Computed values

* tetragonal K<sub>4</sub>CuV<sub>5</sub>O<sub>15</sub>Cl (space group P4): r²SCAN+U volume per atom 16.5 Å³/atom [measured: volume = 16.40 Å³/atom (diffraction)]
* monoclinic K<sub>2</sub>Np<sub>2</sub>PuS<sub>6</sub> (space group C2/m): r²SCAN+rVV10 Fermi-level density of states g(E<sub>F</sub>) in the presence of SOC 0.62 per eV per atom
* monoclinic Nb<sub>2</sub>WSe<sub>2</sub>S<sub>4</sub> (space group Cm): r²SCAN+rVV10 net spin moment 0.00 μB/atom
* orthorhombic Li<sub>5</sub>NpN<sub>4</sub> (space group Immm): r²SCAN + spin-orbit coupling valence-band spin splitting 0.00 meV, spin-splitting parameter α of the valence band 0.00 eV Å, conduction-band spin splitting Δ<sub>c</sub> 0.00 meV, conduction band spin splitting parameter α<sub>c</sub> 0.00 eV Å